Simulation summary

rocksalt niobium carbide by PBE -> net magnetization 0.00 μB/atom
Zn2PtSc (Pmmn, #59) by r2SCAN -> mean atomic volume 15.6 Å^3/atom
LaTlSe2 (P6_3/mmc, #194) by HSEsol -> calculated direct band gap 2.70 eV, volumetric mass density 6.67 g cm⁻³, energy relative to competing phases 9 meV/atom
Ga2Co4FeMo (R-3m, #166) by r2SCAN -> formation energy -0.17 eV atom⁻¹
Cd2AsI2 (P2_1/c, #14) by r2SCAN+rVV10 -> formation energy -0.46 eV atom⁻¹
ZnMn3CsSb3 (Pma2, #28) by r2SCAN -> largest atomic magnetic moment 4.19 Bohr magnetons, net magnetization 0.00 T, E(lowest non-FM order) − E(FM) -273 meV per magnetic atom
SnCoFeTi (P4/nmm, #129) by r2SCAN -> net magnetization 0.03 μB/atom
BeNaP (P6_3/mmc, #194) by r2SCAN+rVV10 -> volumetric mass density 2.06 g cm⁻³, energy relative to competing phases -112 meV/atom, cohesive energy (E_coh) 3.44 eV atom⁻¹
Na2PtS2 (Cmc21) by PBE -> mean atomic volume 20.7 Å^3/atom
Fe2Sr8O7N2 (C2/m, #12) by r2SCAN -> largest atomic magnetic moment 2.76 Bohr magnetons, net magnetization 0.00 T
AgPd5Gd2 (P4/mmm, #123) by r2SCAN -> K_0 128 GPa
SrCaMn2O6 (Pmn21) by r2SCAN -> net magnetization 0.00 μB/atom
Ru7Ho3B2 (R-3m, #166) by PBE -> K_0 188 GPa
YbI2 (Pnma) by r2SCAN+rVV10 -> formation energy -1.61 eV atom⁻¹
Ru2CaSi2 (I4/mmm, #139) by PBE -> formation energy -0.72 eV atom⁻¹
cesium fluoride (CsF) (F-43m, #216) by PBE -> mean atomic volume 36.8 Å^3/atom [experiment: CsF (Fm-3m): volume = 27.11 Å³/atom (diffraction)]
Fe8Si3O16 (P1, #1) by r2SCAN+U -> calculated direct band gap 0.75 eV
VHfSi (P4/nmm, #129) by r2SCAN -> volumetric mass density 9.00 g cm⁻³, energy relative to competing phases -89 meV/atom, cohesive energy (E_coh) 6.02 eV atom⁻¹, DOS at E_F 0.39 per eV per atom
ZnTlCl3 (Pnma, #62) by r2SCAN -> net magnetization 0.00 μB/atom
SnLi2 (P6/mmm, #191) by r2SCAN -> volumetric mass density 3.93 g cm⁻³, energy relative to competing phases 20 meV/atom, cohesive energy (E_coh) 2.53 eV atom⁻¹, DOS at E_F 0.22 per eV per atom
niobium triiodide (NbI3) (Pmmn, #59), non-spin-polarized by r2SCAN+D4 -> formation energy -0.59 eV atom⁻¹
Pd3Se3SCl2 (Cm, #8) by r2SCAN+rVV10 -> volumetric mass density 5.73 g cm⁻³, energy relative to competing phases 35 meV/atom, cohesive energy (E_coh) 3.47 eV atom⁻¹
Fe2KRbS4 (C2, #5) by r2SCAN -> largest atomic magnetic moment 3.26 Bohr magnetons, net magnetization 0.00 T
ZrAlO2N (P3m1, #156) by rev-vdW-DF2 -> calculated monolayer E_g,dir − E_g 0.00 eV, IP of the freestanding monolayer 6.04 eV, ΔE_vac across an isolated layer 2.09 eV, calculated ΔE_g (free-standing 1L − bulk) -0.61 eV, areal magnetization of an isolated monolayer 0 μB per nm²
Al3Zn10Li7 (R3, #146) by r2SCAN -> volumetric mass density 4.63 g cm⁻³, cohesive energy (E_coh) 1.94 eV atom⁻¹, DOS at E_F 0.31 per eV per atom
divanadium nitride (V2N) (Pnnm, #58) by PBEsol -> net magnetization 0.00 μB/atom
Mn3K2I8 (R-3m, #166) by r2SCAN+U+rVV10 -> formation energy -1.07 eV atom⁻¹
CsLi2TaS4 (Ama2), gap: HSE06 by the Bethe-Salpeter equation (on r2SCAN's bands) -> lowest singlet exciton binding energy from the Bethe–Salpeter equation 1.469 eV, first bright exciton energy above S_1 213 meV, total oscillator strength density of the lowest-lying bright exciton 0.13 per nm³, lowest bright exciton oscillator strength for optimally polarised light 0.4 per nm³, ΔE_ST 179.0 meV
PtSbI (P4_2/mmc, #131) by r2SCAN+rVV10 -> volumetric mass density 8.31 g cm⁻³, energy relative to competing phases -7 meV/atom, cohesive energy (E_coh) 3.83 eV atom⁻¹, DOS at E_F 0.20 per eV per atom
Pb2CaSrO6 (Pmn2_1, #31) by r2SCAN -> ion-clamped dielectric constant (r²SCAN) 5.58
VFeBe4 (P-3m1) by r2SCAN -> net magnetization 0.00 μB/atom
Mn3Li7N6 (P-31m, #162) by r2SCAN -> mean atomic volume 8.1 Å^3/atom